DFT results

## Rh₆Te [P4/mmm]
PBE results
bulk modulus K: 183 GPa

## Au₃LaSi [I4mm]
r²SCAN results
bulk modulus K: 112 GPa

## stannous sulfide [P2₁3]
r²SCAN results
bulk modulus K: 23 GPa
observed: SnS (Pnma): bulk modulus 38.68 GPa (polycrystal, 97% dense, ultrasonic speeds)

## ordered Ba₀.₅Sr₀.₅MoO₃ [P4/mmm], spin-restricted
r²SCAN results
bulk modulus K: 198 GPa

## Ba4Mo13O14N7 [P4/mmm]
r²SCAN results
bulk modulus K: 231 GPa

## MgCu2-type Al₂Gd
r²SCAN results
bulk modulus K: 82 GPa
observed: bulk modulus 75.3 GPa

## caesium nickel chloride [P6₃/mmc]
r2SCAN+U results
bulk modulus K: 19 GPa
observed: bulk modulus 22 GPa (295 K, from ultrasonic elastic constants)

## NaMnO2 [Cmcm]
r2SCAN+rVV10 results
bulk modulus K: 63 GPa

## Rh₈Y [I4/mmm]
PBE results
bulk modulus K: 195 GPa

## OsReO6 [Fm-3m]
r²SCAN results
bulk modulus K: 257 GPa

## NbSb₂Ti₃ [Immm]
PBE results
bulk modulus K: 117 GPa

## B₆EuNb₂ [P6/mmm]
r²SCAN results
bulk modulus K: 223 GPa

## AgCsO₄W [I4̄]
r2SCAN+rVV10 results
bulk modulus K: 21 GPa

## Rb2NiC2 [P-3m1]
r2SCAN+rVV10 results
bulk modulus K: 38 GPa

## Fe₃SiW₂ [P6₃/mmc]
r²SCAN results
bulk modulus K: 238 GPa

## Au₂Hg₃S₄ [I222], spin-restricted
r2SCAN+rVV10 results
bulk modulus K: 38 GPa